Within r²SCAN+SOC, V2TiC2 (space group C2/m, #12) is found to have a density of states within about 0.4 eV of the Fermi level of 0.416 states/eV per atom. Al5Ge (space group Cmmm) was studied in PET-MAD-S 1.6 (machine-learned potential), where its volume equals 16.3 Å³/atom. Al3NPAs (space group Imm2, #44) (under 2.5 GPa) was studied in r²SCAN0, where its calculated band gap equals 2.20 eV. Nb8TaW3 (space group C2/m) was studied in PBEsol, where its calculated band gap equals 0.00 eV. Within r2SCAN, Pt5Cr (space group P4/mmm, #123) is found to have a net magnetic moment of 0.37 μB/atom. Within SOGGA, InCdCuS3 (space group Cm, #8) is found to have a calculated band gap of 0.00 eV. ZnSe (zinc(II) selenide) (space group R3m, #160) was studied in BLYP, where its volume equals 25.0 Å³/atom. Experiment gives ZnSe (F-43m) a volume of 22.76 Å³/atom (diffraction). Within PBEsol, wurtzite ZnS (space group P63mc) is found to have a volume of 19.2 Å³/atom. In experiments on it, the volume is 19.81 Å³/atom (diffraction). AlGa4YN6 (space group P3m1, #156) was studied in LDA, where its volume equals 12.0 Å³/atom. Within rVV10, YLaTe2N6 (space group Amm2, #38) is found to have a density of states within about 0.2 eV of the Fermi level of 0.273 states/eV per atom. Within r2SCAN, VSiW (space group I4mm) (remark: doubtful: differences from other cells or methods may come from unequal k-meshes, smearings or other settings; without LO-TO splitting) is found to have a highest zone-center phonon frequency of 359 cm-1. Within HSE06, Zn3MgS3Se (space group Amm2, #38) (ε_biax = -3% in the (001) plane, all other strains zero) is found to have a calculated smallest direct gap of 3.306 eV. Within SevenNet-l3i5 (machine-learned potential), Ba2AuCu (space group Fm-3m) (remark: without LO-TO splitting) is found to have a highest zone-center phonon frequency of 75 cm-1. Within PET-OMat-S (machine-learned potential), Pd2NbHf3 (space group P4mm, #99) (remark: without LO-TO splitting) is found to have a highest zone-center phonon frequency of 195 cm-1. orthorhombic lanthanum yttrium oxide (space group Pnma, #62) ((001)-plane biaxial strain: -2.4%) was studied in r2SCAN (remark: without LO-TO splitting), where its highest zone-center phonon frequency equals 630 cm-1. Within LDA, ScIrCoO6 (space group P312) (on the lattice of LaIrCoO6) is found to have a density of states within about 0.2 eV of the Fermi level of 0.890 states/eV per atom, a spin polarisation near the Fermi level of 4.28 % and a largest spin moment on one atom of 0.687 μB. Within vdW-DF3-opt1, Sn9C (space group R3m) is found to have a volume of 31.3 Å³/atom. GaAlZn4Y6 (space group C2/m, #12) was studied in HSE06, where its formation energy equals -0.48 eV/atom. YLiSe2 (space group I4_1/amd, #141) was studied in HSE06, where its calculated smallest direct gap equals 2.394 eV. Within PBEsol, Mg2SeTe (space group P4/mmm, #123) is found to have a formation energy of -0.99 eV/atom. Within HSE06+D3, TiAs2O6F2 (space group P-3m1, #164) (constrained to the HfAs2O6F2 lattice) is found to have a mean distance to the nearest neighbour of 1.702 Å and a mean distance from the Ti site to its 6 nearest neighbours of 1.958 Å. SnZrS2Se2 (space group Cm, #8) was studied in HSE06+D3(BJ), where its calculated band gap equals 0.31 eV. Within PBEsol, ZnCoMn2 (space group P4mm, #99) ((100)-plane biaxial strain: -0.75%) (remark: doubtful) is found to have a lowest optical phonon at the zone centre (negative if imaginary) of 166.4 cm⁻¹. Within HSE06+BSE, TaZn4PN6 (space group Cm, #8) (constrained to the Zn4AsPN6 lattice) is found to have a refractive index at 589 nm with excitons of 2.492. Within SOGGA11, HgMgS2 (space group Pmc2_1, #26) is found to have a formation energy of -0.72 eV/atom. Within HSE06, AlLa3O (space group Pm-3m, #221) is found to have a volume of 25.4 Å³/atom. AlInAsSb (space group Pmm2, #25) (under 1 GPa) was studied in r2SCAN, where its volume equals 28.3 Å³/atom. C (carbon) (space group R-3m, #166) (+3.6% strain along [0001], no Poisson relaxation) was studied in rVV10, where its energy relative to the unstrained cell equals 0.997 meV/atom and its uniaxial stress, positive in tension equals 1.400 GPa. ScSiTe3 (space group P-31m, #162) was studied in r²SCAN+D3(BJ), where its calculated band gap equals 0.83 eV. CdRhHf4 (space group P4/mmm, #123) was studied in TPSS, where its density of states within about 0.2 eV of the Fermi level equals 0.680 states/eV per atom. Within r2SCAN, Cu2Pt3 (space group R-3m, #166) (under 8 GPa) (remark: doubtful: the average over energy may be far from the value at the Fermi level itself, and can even change the other way) is found to have a density of states within about 0.2 eV of the Fermi level of 0.743 states/eV per atom. Cu3AsTe2Se2 (space group C2, #5) (+3% strain applied along the [001] axis) was studied in r2SCAN, where its lowest optical phonon at the zone centre (negative if imaginary) equals 57.23 cm⁻¹.